With r2SCAN, we obtain for Rh3NiLa2Si4 [No. 115] a volume per atom of 17.3 Å^3/atom. Calculations on AcCaAsTe [No. 160] with r2SCAN+rVV10 yield a volume per atom of 32.7 Å^3/atom. Calculations on SnAu2Mg4 [No. 166] with r2SCAN yield a volume per atom of 20.9 Å^3/atom. Calculations on PbH3SBr3 [No. 8] with r2SCAN+rVV10 yield a volume per atom of 22.9 Å^3/atom. With r2SCAN, we obtain for Y4Si3S12 [P21/c] a volume per atom of 23.1 Å^3/atom. With r2SCAN, we obtain for Ca6AgAl [I4/mmm] a volume per atom of 34.1 Å^3/atom. Calculations on PdRhCo2 [No. 123] with r2SCAN yield a volume per atom of 13.0 Å^3/atom. Calculations on NpNiBaSe3 [No. 63] with r2SCAN+rVV10 yield a volume per atom of 25.4 Å^3/atom. Calculations on Cr4P3 [No. 63] with r2SCAN yield a volume per atom of 13.6 Å^3/atom. Calculations on Sc6NiGa3 [P21/m] with r2SCAN yield a volume per atom of 19.5 Å^3/atom. Calculations on V [Fddd] with r2SCAN yield a volume per atom of 13.4 Å^3/atom. Experimentally, V (Im-3m) has a volume of 13.89 Å³/atom (diffraction). Calculations on PuTl3Na3Br8 [No. 166] with r2SCAN+U yield a volume per atom of 33.8 Å^3/atom. Calculations on RhSrN [No. 131] with r2SCAN yield a volume per atom of 18.4 Å^3/atom. Calculations on InAgBa4I2 [No. 10] with r2SCAN+rVV10 yield a volume per atom of 43.9 Å^3/atom. With r2SCAN, we obtain for In2NiZr [No. 63] a volume per atom of 18.8 Å^3/atom. With r2SCAN, we obtain for Co2Ge [P4/nmm] a volume per atom of 12.2 Å^3/atom.